At the SevenNet-l3i5 (machine-learned potential) level, KScO2 (space group P63/mmc) shows an energy of formation of -2.77 eV/atom.

According to PBEsol, platinum monoboride (space group P-3m1) has a resistivity from phonons at 300 K (in the basal plane) of 9.715 μΩ cm, a resistivity from phonons at 300 K (along c) of 26.02 μΩ cm, an electron-phonon coupling constant λ of 0.103 and an electrons' mean free path at 300 K of 32.09 nm.

At the GW (G0W0@r²SCAN) level, Rb2PdCl3Br (space group Amm2) shows a calculated band gap of 4.32 eV.

When TlPO4 (Cmcm) is measured, a = 5.395, b = 8.01, c = 7.071 Å (X-ray diffraction, on the paper's own axes). At the r2SCAN level, CrVO4-type thallium(III) phosphate shows a density of 6.319 g/cm³, a mean distance to the nearest neighbour of 1.637 Å, a lattice constant a of 5.441 Å, a lattice constant b of 8.089 Å, a lattice constant c of 7.149 Å and a mean distance from the Tl site to its 6 nearest neighbours of 2.259 Å.